Computed values

cubic MgTi$_{4}$S$_{8}$ in F$\bar{4}$3m, cubic
functional: r2SCAN
elastic shear modulus: 27 GPa
Young's modulus of elasticity: 71 GPa

CuGa3As2Se2 in P-4m2
functional: r2SCAN
calculated E$_{g}$: 0.30 eV

triclinic Y$_{2}$(O$_{2}$)$_{3}$ in P$\bar{1}$, triclinic
functional: r2SCAN
heat of formation: -2.26 eV per atom

double perovskite Ba2CoMoO6
functional: r2SCAN+U
ρ$_{calc}$: 6.56 g/cm³
decomposition energy (negative if stable): -36 meV/atom

monoclinic Nb$_{4}$C$_{3}$ in C2/c, monoclinic
functional: r2SCAN+rVV10
heat of formation: -0.70 eV per atom

orthorhombic IrOs$_{2}$O$_{6}$(210) surface in Pbcn, orthorhombic
functional: r2SCAN
work function Φ: 5.53 eV

rhombohedral Sc$_{5}$SeS$_{4}$ in R$\bar{3}$m, rhombohedral
functional: r2SCAN
elastic shear modulus: 56 GPa
Young's modulus of elasticity: 142 GPa

tetragonal Nb$_{5}$Ge$_{3}$, elements: metals
functional: PBEsol
E$_{form}$ of the lowest-energy stoichiometric antisite pair: 3.37 eV

Ba2SrSc2WO9 in P-3m1
functional: HSE06
heat of formation: -3.12 eV per atom

monoclinic LuWN$_{3}$ in C2/c, monoclinic
functional: r2SCAN
heat of formation: -1.18 eV per atom

tetragonal Pb$_{2}$MnO$_{4}$ in P4$_{2}$/mbc, tetragonal, compare: mixture
functional: LDA against the same mixture relaxed again
energy above the competing phase assemblage in the local-density approximation: 32 meV/atom

monoclinic TlHf$_{2}$S$_{4}$ in P2/c, monoclinic
functional: r2SCAN
ρ$_{calc}$: 6.36 g/cm³
decomposition energy (negative if stable): 1 meV/atom
E$_{coh}$: 5.36 eV per atom
N(E$_{F}$): 0.32 per eV per atom

tetragonal CuGa$_{3}$P$_{2}$S$_{2}$(001) surface in P$\bar{4}$m2, tetragonal, slab: large
functional: the study of adsorption in HSE06+D4 (starting from r2SCAN's structures)
energy of adsorption of CO from the D4-corrected HSE06 hybrid functional: -0.61 eV

hexagonal Ho$_{2}$Cu$_{3}$ScO$_{6}$ in P6$_{3}$/mcm, hexagonal
functional: r2SCAN
remark: 4f levels left out
calculated direct band gap: 2.83 eV

CuAu-I GaAlAs$_{2}$(210) surface
functional: r2SCAN
surface energy per unit area: 0.99 J/m²

monoclinic K$_{2}$CuV$_{2}$O$_{8}$ in P2$_{1}$, monoclinic
functional: r2SCANh
remark: the magnetic order is undecided
maximum local magnetic moment: 0.81 Bohr magnetons
net magnetization: 0.06 T
energy of the lowest non-ferromagnetic order relative to the ferromagnetic state: 0.0 meV per magnetic atom

triclinic GdYSc$_{3}$GaO$_{6}$(O$_{2}$)$_{3}$ in P1, triclinic
functional: r2SCAN
remark: the magnetic order is undecided
magnetic moment per atom: 0.39 Bohr magnetons per atom

monoclinic Rb$_{2}$GdLuO$_{4}$ in P2/m, monoclinic
functional: an estimate of Ce³⁺'s light (PBEsol ΔSCF and a learned potential's force constants, scaled to measurement)
estimated E$_{em}$ (Ce³⁺, 5d→4f): 2.04 eV

Ag15Pd2Ir15S32 in P2
functional: r2SCANh
heat of formation: -0.44 eV per atom

monoclinic SrNb$_{2}$Se$_{4}$(101) surface in P2$_{1}$/m, monoclinic
functional: r2SCAN+rVV10
work function Φ: 4.36 eV

tetragonal Lu$_{2}$OF$_{4}$ in P4$_{2}$/m, tetragonal
functional: r2SCAN
heat of formation: -4.15 eV per atom

As4 Ca1 Ge1 Na1 Sn3 in Pm
functional: r2SCAN+rVV10
elongation of the equilibrium morphology: 1.02
flatness of the Wulff construction: 1.26
surface area fraction of the dominant form on the equilibrium crystal shape: 43 %
mean specific surface energy of the Wulff polyhedron: 0.58 J/m²
5 nm particle formation energy: -0.329 eV per atom
sphericity of the equilibrium crystal shape: 0.87

MgO in P63/mmc
functional: HSE06
heat of formation: -2.67 eV per atom
experimental value: MgO (periclase, Fm-3m): formation enthalpy -601.49 kJ/mol, or -3.117 eV/atom (298 K, calorimetry)

trigonal BaSr$_{4}$O$_{5}$ in P$\bar{3}$m1, trigonal
functional: r2SCAN
heat of formation: -2.92 eV per atom

Sc6Ta5Re3N16 in Amm2
functional: PBEsol
elastic shear modulus: 187 GPa
Young's modulus of elasticity: 457 GPa

triclinic Cu$_{2}$WMoO$_{8}$ in P$\bar{1}$, triclinic
functional: r2SCAN
magnetic moment per atom: 0.00 Bohr magnetons per atom

Ta2O5 in Fm-3m
functional: HSE06
calculated direct band gap: 4.60 eV
calculated band gap with SOC: 4.52 eV
ρ$_{calc}$: 4.44 g/cm³
decomposition energy (negative if stable): 128 meV/atom
experimental value: Ta2O5 (Amm2): band gap 4.0 eV (powder, diffuse reflectance); Ta2O5 (phase not stated): band gap 4.0 eV, density 8.2 g/cm³ (printed as specific gravity)

tetragonal cesium azide, C substituting for N
functional: the study of a defect (r2SCAN+rVV10, against HSE06's band edges)
mid-gap defect formation energy in the most favourable chemical-potential limit: 1.58 eV

tetragonal Cu$_{16}$Cd$_{8}$Si$_{7}$PoTe$_{32}$ in P$\bar{4}$2m, tetragonal
functional: HSEsol
magnetic moment per atom: 0.00 Bohr magnetons per atom

tetragonal Pt$_{4}$Cu in I4/m, tetragonal
functional: r2SCAN
elastic shear modulus: 63 GPa
Young's modulus of elasticity: 174 GPa

rocksalt lead selenide
functional: r2SCAN+rVV10
volume per atom: 28.9 Å3/atom
experimental value: volume 28.71 Å³/atom (diffraction)

M-fergusonite samarium tantalate
functional: r2SCAN, of the electrons alone, at long wavelengths
birefringence: 0.111
refractive index: 2.075